When MnFeP [P4/nmm, no. 129] is calculated with PET-OMat-S (machine-learned potential), the Hill-averaged shear modulus G_H is 89.81 GPa, the isotropic Young's modulus in the Voigt–Reuss–Hill (VRH) scheme is 226.2 GPa, the C11 is 288.4 GPa, the C12 is 68.77 GPa, the C13 is 106.4 GPa and the C33 is 271.0 GPa.
When Ga₆PNAs₄ [Pmm2, no. 25] is calculated with PET-OMat-S (machine-learned potential), the Hill-averaged shear modulus G_H is 42.90 GPa, the isotropic Young's modulus in the Voigt–Reuss–Hill (VRH) scheme is 106.7 GPa, the Voigt-Reuss-Hill Poisson ratio ν_VRH is 0.243, the hardness (Vickers, empirical estimate) is 6.478 GPa, the longitudinal sound speed in the polycrystalline material is 5.003 km/s and the shear sound speed (polycrystalline) is 2.914 km/s.
We ran GGA-PBEsol on ordered HgS₀.₂₅Se₀.₇₅ [P3m1, no. 156] and found that its Hill-averaged shear modulus G_H is 13.98 GPa, its isotropic Young's modulus in the Voigt–Reuss–Hill (VRH) scheme is 38.52 GPa, its C11 is 72.36 GPa, its C12 is 46.47 GPa, its C13 is 38.25 GPa and its C33 is 83.97 GPa.
When w-InN is calculated with GGA-PBE, the Hill-averaged shear modulus G_H is 53.19 GPa, the isotropic Young's modulus in the Voigt–Reuss–Hill (VRH) scheme is 139.2 GPa, the C11 is 199.7 GPa, the C12 is 92.55 GPa, the C13 is 75.35 GPa and the C33 is 205.6 GPa. Measurements on it find a C12 of 104 GPa (wurtzite, 300 K). Measurements on InN (P63mc) find a C11 of 225 GPa (film, grazing-incidence inelastic x-ray scattering), a C13 of 108 GPa (film, grazing-incidence inelastic x-ray scattering) and a C33 of 265 GPa (film, grazing-incidence inelastic x-ray scattering).